{"formula": "α-Si3N4", "sg": "P31c", "experimental value": "optical gap = 5.6 eV (powder, diffuse reflectance edge)", "xc": "HSE06@PBE", "calculated direct band gap [eV]": 6.236}
{"formula": "In2MnO4", "sg": "#227", "case": "+0.75% (001) biaxial strain", "xc": "GGA-PBE", "lowest zone-centre optic mode frequency (negative when imaginary) [cm-1]": 77.74}
{"formula": "OsSi", "sg": "Pm-3m", "experimental value": "OsSi (P213): volume = 13.22 Å³/atom (diffraction)", "xc": "GGA-PBE", "volume [Å³/atom]": 13.0}
{"formula": "Ge9Si7", "sg": "Pm", "xc": "WC", "volume [Å³/atom]": 21.9}
{"formula": "Pb2MgS2Se", "sg": "P-3m1", "case": "+3% biaxial strain in the (0001) plane", "xc": "r2SCAN+rVV10", "calculated energy gap [eV]": 0.93}
{"formula": "AgAs3", "sg": "#221", "xc": "GGA-PBEsol", "DOS within ~0.2 eV of E_F [states/eV per atom]": 0.629}
{"formula": "CuSn2ZnO4", "sg": "P4mm", "xc": "PBE+D3(BJ)", "volume [Å³/atom]": 15.9}
{"formula": "AlIrRuTi", "sg": "#99", "case": "+2% [110] uniaxial strain, lateral dimensions fixed", "xc": "PET-OMat-S (machine-learned potential)", "total energy per atom referenced to zero strain [meV per atom]": 6.353, "uniaxial stress (tension positive) [GPa]": 6.988}
{"formula": "β-quartz SiO2", "case": "uniaxial strain ∥ [1-100]: +1.5%", "xc": "non-SCC DFTB (tight binding)", "total energy per atom referenced to zero strain [meV per atom]": 1.135, "uniaxial stress (tension positive) [GPa]": 1.899}
{"formula": "ScB7N8", "sg": "P-6m2", "xc": "r2SCAN+D3(BJ)", "volume [Å³/atom]": 9.8}
{"formula": "HgS", "sg": "#186", "experimental value": "HgS (F-43m): volume = 25.05 Å³/atom (diffraction)", "xc": "PET-OMat-S (machine-learned potential)", "volume [Å³/atom]": 27.0}
{"formula": "CuAsTe2", "sg": "P-4m2", "xc": "LDA", "DOS within ~0.2 eV of E_F [states/eV per atom]": 0.259, "Fermi velocity averaged over the Fermi surface [10⁵ m/s]": 4.068}
{"formula": "CeAsO4", "sg": "#88", "case": "cell parameters taken from SmAsO4", "xc": "GGA-PBEsol", "remark": "doubtful", "DOS within ~0.4 eV of E_F [states/eV per atom]": 0.753, "spin polarisation near the Fermi level [%]": 87.89}
{"formula": "Hg2As3I", "sg": "C2/c", "xc": "GGA-PBE", "remark": "doubtful", "directionally averaged hole effective mass (harmonic mean) [m₀]": 0.712}
{"formula": "Ga2ZnNi", "sg": "#164", "xc": "GGA-PBEsol", "remark": "without LO-TO splitting", "ω_max(Γ) [cm-1]": 290}
{"formula": "Cd2SSe", "sg": "P-4m2", "case": "P-4m2 order with 67% unlike pairs", "xc": "r²SCAN", "energy difference ΔE with respect to the I212121 ordered configuration [meV per atom]": 1.800}
{"formula": "ordered MoSe1.5Te0.5", "sg": "#164", "case": "ordering with P-3m1 symmetry, 24% of pairs unlike", "xc": "PET-OMat-S+D3(BJ) (machine-learned potential)", "bulk modulus B [GPa]": 52}
{"formula": "Al2YLaO6", "sg": "#121", "case": "cell parameters taken from LaBiAl2O6", "xc": "GGA-PBEsol", "conduction-band effective mass [m₀]": 0.65}
{"formula": "MoCaSr2O6", "sg": "#87", "xc": "LDA", "remark": "doubtful: it includes the strain energy of another functional's geometry", "E_f [eV atom⁻¹]": -3.07}
{"formula": "ordered Zr0.75Ti0.25S2", "case": "nanosheet", "xc": "HSE", "calculated energy gap [eV]": 1.54}
{"formula": "Zn4CdCuO6", "sg": "#146", "xc": "WC", "remark": "doubtful", "DOS within ~0.4 eV of E_F [states/eV per atom]": 0.302, "spin polarisation near the Fermi level [%]": -68.61}
{"formula": "Hf2NbMoN4", "sg": "P3m1", "case": "-0.8% biaxial strain in the (0001) plane", "xc": "LDA", "DOS within ~0.2 eV of E_F [states/eV per atom]": 0.452}
{"formula": "Al3Co3NbTi", "sg": "#166", "xc": "MACE-MPA-0 (machine-learned potential)", "lowest zone-centre optic mode frequency (negative when imaginary) [cm-1]": -68.03}
{"formula": "TiZrLaKO6", "sg": "#10", "xc": "HSE", "calculated direct band gap [eV]": 3.967}